Calculated properties

the scandium copper carbide Sc<sub>2</sub>CuC<sub>2</sub> (C2/m) (-2% uniaxial strain parallel to [001]) was studied in PET-OMat-S (machine-learned potential) (remark: doubtful: it relaxed to a cell whose proportions differ from the given one's by over 8%), where its volume per atom equals 13 Å³/atom. Within r2SCAN, Fe5IrSi2 (P-4m2) (remark: doubtful) is found to have a volume per atom of 12 Å³/atom. SnPt<sub>2</sub>S<sub>3</sub>Se<sub>3</sub> (P3m1) was studied in vdW-DF-C09, where its volume per atom equals 21 Å³/atom. intermetallic BaIrIn<sub>2</sub> (Cmcm) was studied in r2SCAN, where its volume per atom equals 26 Å³/atom. As measured, it has a volume of 25.71 Å³/atom (diffraction). In<sub>3</sub>Ga<sub>5</sub>Sb<sub>5</sub>As<sub>3</sub> (Pmm2) was studied in PBEsol, where its volume per atom equals 28 Å³/atom. Within EAM (force field), intermetallic Fe<sub>9</sub>Mo<sub>3</sub>Co<sub>2</sub> (Amm2) (at p = 15 GPa) is found to have a volume per atom of 12 Å³/atom. the yttrium scandium indium nitride Y<sub>2</sub>ScInN (P4/mmm) was studied in revTPSS, where its volume per atom equals 21 Å³/atom. intermetallic OsRhPtNi (Pmmm) was studied in r2SCAN, where its volume per atom equals 13 Å³/atom. Within Stillinger-Weber (force field), Zn<sub>6</sub>S<sub>2</sub>Te<sub>3</sub>Se (P1) (at p = 2 GPa) is found to have a volume per atom of 24 Å³/atom. intermetallic Nb<sub>4</sub>ZrFe<sub>5</sub> (P4/mmm) (at p = 6 GPa) was studied in PET-OMat-S (machine-learned potential), where its volume per atom equals 14 Å³/atom. Ni3CuAl2 (P3m1) (+1.2% biaxial strain in the (11-20) plane) was studied in PBEsol, where its volume per atom equals 12 Å³/atom. Within SevenNet-0 (machine-learned potential), the indium aluminum arsenide InAl<sub>2</sub>As<sub>3</sub> (Imm2) (-1% uniaxial strain parallel to [001]) is found to have a volume per atom of 25 Å³/atom. intermetallic Co<sub>9</sub>Cu<sub>5</sub> (Amm2) ((001) plane strained biaxially by +2.4%) was studied in MEAM (force field), where its volume per atom equals 12 Å³/atom. Ga<sub>2</sub>SeS (P2/m) (+1% uniaxial strain parallel to [010]) was studied in PBEsol, where its volume per atom equals 21 Å³/atom. intermetallic NiCu<sub>10</sub>Al<sub>3</sub> (P3m1) (at p = 4 GPa) was studied in PET-OMat-S (machine-learned potential), where its volume per atom equals 12 Å³/atom. Within r2SCAN, Ag<sub>3</sub>NbSe<sub>2</sub>Te<sub>2</sub> (Fmm2) is found to have a volume per atom of 27 Å³/atom.